Computed values

- SnPdPtMg (F-43m, cubic): r2SCAN+SOC average volume per atom 16.7 A^3/atom
- LiO (C2/m, monoclinic): QSGW computed smallest direct gap 8.242 eV [measured: LiO (P63/mmc): optical gap = 3.0 eV (powder, 295 K, UV/Vis diffuse reflectance)]
- LaFClI (R3m, rhombohedral), (0001)-plane biaxial strain: -0.75%: rVV10 (remark: without LO-TO splitting) highest phonon wavenumber at q = 0 (without LO–TO splitting) 311 cm⁻¹
- ordered ZnS<sub>0.5</sub>Te<sub>0.5</sub> (P3m1, trigonal): PBE0 computed E<sub>gap</sub> 1.91 eV [measured: ZnS0.5Te0.5 (alloy): band gap = 2.36 eV]
- TaWMoN3 (R3): HSE06 density of states within about 0.2 eV of the Fermi energy 0.401 states/eV per atom
- SnCu<sub>2</sub>MgTe<sub>4</sub> (P-42m, tetragonal): PBEsol bulk elastic modulus 49 GPa
- GaCuMo<sub>4</sub> (I422, tetragonal), fixed Ta<sub>4</sub>CuGa cell: WC density of states within about 0.2 eV of the Fermi energy 0.714 states/eV per atom
- ZnCo<sub>2</sub>Si (Cmmm, orthorhombic): PBEsol (remark: doubtful: it relaxed to a cell whose proportions differ from the given one's by over 8%) average volume per atom 10.8 A^3/atom
- BaHgO2 (P63/mmc): HSE06 computed E<sub>gap</sub> 3.77 eV
- CoNi2Si3P6 (C2): r²SCAN density of states within about 0.4 eV of the Fermi energy 0.439 states/eV per atom, maximum phonon frequency at Γ (simulation cell) 524.0 cm⁻¹, energy relative to the composition-weighted average of NiSiP<sub>2</sub> and CoSiP<sub>2</sub> in their P-4m2 forms 2.021 meV atom⁻¹
- ThCaRb<sub>2</sub>Se<sub>4</sub> (P2/m, monoclinic): r2SCAN+rVV10 average volume per atom 32.1 A^3/atom
- NbZnF<sub>6</sub> (P312, trigonal): SevenNet-l3i5 (machine-learned potential) average volume per atom 14.1 A^3/atom